Simulation summary

[PBE] Sn3SiGe4 (space group P3m1), -1.5% biaxial strain in the (11-20) plane (remark: doubtful): energy relative to the unstrained cell = 2.311 meV/atom
[PBEsol] MnFePd2 (space group Pmmm): computed band gap = 0.00 eV
[LDA] CdAuSb (space group P4/nmm), at 3 GPa: volume = 22.9 Å³ per atom
[WC] Cs3NbO8 (space group I-42m) (remark: doubtful): hole mass (harmonic mean over directions) = 4.776 m_e
[PBEsol] MgZnF4 (space group Cmmm) (remark: doubtful): hole mass (harmonic mean over directions) = 2.083 m_e
[PBE+D3] alpha-Si3N4 (space group P31c) (remark: doubtful): hole mass (harmonic mean over directions) = 1.392 m_e
[PBE] Ta7Nb (space group Im-3m): volume = 18.3 Å³ per atom
[PBE] Co3Ni2Si10 (space group Immm), +1.2% uniaxial strain along [100]: volume = 13.0 Å³ per atom
[PBE] GeC (space group Pm): lattice constant a = 5.018 Å, lattice constant b = 2.814 Å, lattice constant c = 7.501 Å, density = 5.569 g/cm³, mean distance to the nearest neighbour = 1.828 Å, β of the conventional cell = 107.6 °
[PBE+D3(BJ)] Cu6STe5 (space group Pmm2), +1.5% biaxial strain in the (001) plane, other dimensions held: density of states within about 0.4 eV of the Fermi level = 0.511 states/eV per atom, energy relative to the unstrained cell = 3.186 meV/atom, mean in-plane stress, positive in tension = 1.585 GPa
[Stillinger-Weber (force field)] Zn5S4Te (space group I-4m2), -3% biaxial strain in the (001) plane: volume = 21.3 Å³ per atom
[HSE06@PBE] cubic CsO4Cl (space group F-43m), -0.5% uniaxial strain along [110]: computed band gap = 7.22 eV
[HSE06] CaVAsO6 (space group Cm), -1% biaxial strain in the (001) plane: computed band gap = 3.88 eV
[PET-OMat-S (machine-learned potential)] Ti2Cd (space group I4/mmm): volume = 18.5 Å³ per atom [experiment: volume 18.36 Å³/atom (diffraction)]
[r²SCAN] In4O4TeSe (space group Cmmm): volume = 17.0 Å³ per atom
[optB86b-vdW] Pt2Si3C3Sn2 (space group P3m1), -1.2% biaxial strain in the (11-20) plane: density of states within about 0.2 eV of the Fermi level = 0.262 states/eV per atom
[PBE] Mg3CdZn2Se6 (space group P3m1), +1.12% shear strain between [1-100] and [0001]: mean distance to the nearest neighbour = 2.546 Å, shortest distance from Se to its first shell of neighbours = 2.483 Å, longest distance from Se to its first shell of neighbours = 2.671 Å
[WC] TiNbC (space group R3m): density of states within about 0.2 eV of the Fermi level = 0.734 states/eV per atom, mean Fermi velocity = 3.313 10⁵ m/s
[revTPSS] HfNb7C2N6 (space group Pmm2), at 15 GPa: density of states within about 0.4 eV of the Fermi level = 0.414 states/eV per atom
[PBE] HfZrSi2O8 (space group C222), +1% uniaxial strain along [100], other dimensions held (remark: without LO-TO splitting): top optical phonon = 853 cm⁻¹ [experiment: unstrained HfZrSi2O8 (alloy, I41/amd): highest zone-centre phonon 1014 cm⁻¹ (Raman spectroscopy)]
[PBE] Mg4SnSiO8 (space group F-43m), +3% biaxial strain in the (001) plane, other dimensions held: computed band gap = 2.53 eV
[SevenNet-l3i5 (machine-learned potential)] rhombohedral BaTiO3 (space group R3m): energy relative to the P4mm structure = -3.46 meV/atom
[PBE] In2AlAsSb2 (space group P3m1), +0.8% biaxial strain in the (0001) plane: energy relative to the unstrained cell = 1.116 meV/atom, mean in-plane stress, positive in tension = 0.695 GPa
[MACE-MPA-0 (machine-learned potential)] B3Al2Sb5 (space group C2): bulk modulus = 78 GPa